Compound  Symmetry  System  Functional  Remark  Result  lab value
SrTiO₃  Imma, no. 74  substitutional N on the O site (5-fold site), x_N = 16.7%  HSE06  doubtful  calculated maximum gap around the Fermi energy 0.320 eV  undoped SrTiO3 (perovskite): band gap = 3.2 eV (indirect, approximate)
Ruddlesden–Popper Sr₃Ti₂O₇  -  substitutional In on the Ti site, sublattice concentration 1/8  r2SCAN+rVV10  -  calculated maximum gap around the Fermi energy 2.307 eV; calculated occupied-unoccupied gap 0.000 eV  undoped Sr3Ti2O7 (I4/mmm): band gap = 3.22 eV (powder, photoelectrochemical photocurrent spectrum)
Pb2O3  R-3  Ge substituting for Pb (6-fold site), 1 in 16  DD-RSH-CAM+SOC  -  calculated maximum gap around the Fermi energy 2.525 eV; calculated occupied-unoccupied gap 2.525 eV  -
MgCd₅S₄Te₂  Cm, no. 8  -  PBEsol  -  calculated maximum gap around the Fermi energy 0.777 eV; calculated occupied-unoccupied gap 0.777 eV  -
Nb3Sb2Te5  I-43m  S substituting for Te (4-fold site), 1 in 20  r2SCAN+D3(BJ)-ATM  -  calculated maximum gap around the Fermi energy 1.030 eV; calculated occupied-unoccupied gap 1.030 eV  -
reidite (ZrSiO₄)  -  substitutional Sn on the Si site, sublattice concentration 1/4  evGW0@r2SCAN  -  calculated maximum gap around the Fermi energy 6.281 eV; calculated occupied-unoccupied gap 6.281 eV  undoped ZrSiO4 (body-centred tetragonal, I41/amd): band gap = 6.5 eV (approximate)
fergusonite LuNbO₄  -  substitutional Re on the Lu site, sublattice concentration 1/4  HSE06  -  calculated maximum gap around the Fermi energy 2.296 eV; calculated occupied-unoccupied gap 1.209 eV; total spin magnetic moment of the cell 2 Bohr magnetons  -
Rb₂LiAlH₆  P-3m1, no. 164  -  HSE06  -  calculated maximum gap around the Fermi energy 3.515 eV; calculated occupied-unoccupied gap 3.515 eV  -
Mo₃Te₄  R-3, no. 148  substitutional I on the Te site (3-fold site), sublattice concentration 1/16  r2SCAN+SOC  -  calculated maximum gap around the Fermi energy 0.797 eV; calculated occupied-unoccupied gap 0.000 eV  undoped Mo3Te4 (hR15, R-3): band gap = 0 eV (a metal, no gap)
Y₃Sc₂InN₆  P2/m, no. 10  substitutional S on the N site (next to 2 Sc and 4 Y), sublattice concentration 1/12  HSE06  -  calculated maximum gap around the Fermi energy 1.131 eV; calculated occupied-unoccupied gap 0.000 eV  -
ordered Zr₀.₂₅Ti₀.₇₅O₂  P-4m2, no. 115  -  r2SCAN+D3(BJ)-ATM  -  calculated maximum gap around the Fermi energy 2.482 eV; calculated occupied-unoccupied gap 2.482 eV  -
YAgTe₂O₈  I-4, no. 82  -  DD-r2SCANH  -  calculated maximum gap around the Fermi energy 2.844 eV; calculated occupied-unoccupied gap 2.844 eV  -
SnGe₅SSe₅  Pm, no. 6  substitutional Te on the Se site (site 5 of 5), sublattice concentration 1/10  r2SCAN0  -  calculated maximum gap around the Fermi energy 1.102 eV; calculated occupied-unoccupied gap 1.102 eV  -
MnC₂N₂S₂  P-1, no. 2  -  HSE06  -  calculated maximum gap around the Fermi energy 3.495 eV; calculated occupied-unoccupied gap 3.495 eV; largest on-site spin moment 4.022 Bohr magnetons  MnC2N2S2 (C2/m): band gap = 4.2 eV (powder, diffuse reflectance), ordered moment = 4.02 μB (for Mn, at 1.5 K, by neutron diffraction, on a powder)
pyrite-type GeN2  Pa-3  Sn substituting for Ge, 1 in 8  DD-RSH-CAM  -  calculated maximum gap around the Fermi energy 3.811 eV; calculated occupied-unoccupied gap 3.811 eV  -
ordered Sc₀.₃₇₅In₀.₂₅Al₀.₃₇₅N  R3m, no. 160  -  HISS  -  calculated maximum gap around the Fermi energy 2.511 eV; calculated occupied-unoccupied gap 2.511 eV  -
Ba4CoTaO8  Cmmm  -  PBEsol  doubtful  calculated maximum gap around the Fermi energy 0.450 eV  -
Ca₂MgS₃  P-3m1, no. 164  substitutional Zn on the Mg site, sublattice concentration 1/4  DD-r2SCANH  -  calculated maximum gap around the Fermi energy 4.303 eV; calculated occupied-unoccupied gap 4.303 eV  -
InP  -  substitutional Sb on the In site, sublattice concentration 1/16  B1WC  doubtful  calculated maximum gap around the Fermi energy 0.791 eV  undoped InP (F-43m): band gap = 1.35 eV (300 K)
RbSr₂O₆I  R-3, no. 148  -  HSE06  -  calculated maximum gap around the Fermi energy 4.630 eV; calculated occupied-unoccupied gap 4.630 eV  -
SnSi₁₁  Pm, no. 6  neutral Si self-interstitial, periodic cell with 24 atoms  HSE06  -  calculated maximum gap around the Fermi energy 0.345 eV; calculated occupied-unoccupied gap 0.000 eV  -
GaAlNP  Pmc2₁, no. 26  substitutional O on the N site, sublattice concentration 1/8  HSE06  -  calculated maximum gap around the Fermi energy 0.911 eV; calculated occupied-unoccupied gap 0.000 eV  -
spinel CdIn₂Se₄  Fd-3m, no. 227  -  HSE06  -  calculated maximum gap around the Fermi energy 1.077 eV; calculated occupied-unoccupied gap 1.077 eV  CdIn2Se4 (P-42m): band gap = 1.55 eV (photocurrent spectral response in a photoelectrochemical cell)
InGaSe₃  C2/m, no. 12  -  LDA  -  calculated maximum gap around the Fermi energy 0.487 eV; calculated occupied-unoccupied gap 0.487 eV  -
Li₄Sr₃Ge₂N₆  C2/m, no. 12  -  HSE06  -  calculated maximum gap around the Fermi energy 3.442 eV; calculated occupied-unoccupied gap 3.442 eV  -
ordered Cd₀.₈Zn₀.₂Te  Cm, no. 8  neutral Te vacancy defect (site 1 of 5), periodic cell with 30 atoms  DD-PBE0  -  calculated maximum gap around the Fermi energy 1.878 eV; calculated occupied-unoccupied gap 1.878 eV  undoped Cd0.8Zn0.2Te (alloy, F-43m): band gap = 1.57 eV (300 K, optical transmission cut-on)
AgAsO₃  R-3, no. 148  -  r2SCANh  -  calculated maximum gap around the Fermi energy 1.901 eV; calculated occupied-unoccupied gap 1.901 eV  -
Ge₇S₂Se₂Te₃  Cm, no. 8  neutral Cu in an interstitial position, periodic cell with 56 atoms  HSE06  -  calculated maximum gap around the Fermi energy 0.451 eV; calculated occupied-unoccupied gap 0.000 eV  -
Sr3Ta2O8  R-3m  neutral Sr vacancy (4-fold site), 52-atom cell  GAM  -  calculated maximum gap around the Fermi energy 4.328 eV  -
Cd2Sn2P3Sb  C2  Se substituting for P (site 2 of 2), 1 in 12  HSE06  -  calculated maximum gap around the Fermi energy 0.551 eV; calculated occupied-unoccupied gap 0.000 eV  -
ZrTiGe2O8  Cm  neutral O vacancy (site 8 of 8), 36-atom cell  HSE06  -  calculated maximum gap around the Fermi energy 3.518 eV; calculated occupied-unoccupied gap 0.994 eV  -
cubic Hf3N4  I-43d  Sb substituting for Hf, 1 in 12  HSE06  -  calculated maximum gap around the Fermi energy 0.685 eV; calculated occupied-unoccupied gap 0.000 eV  undoped Hf3N4 (I-43d): band gap = 1.8 eV (at an unstated temperature, by x-ray absorption and emission)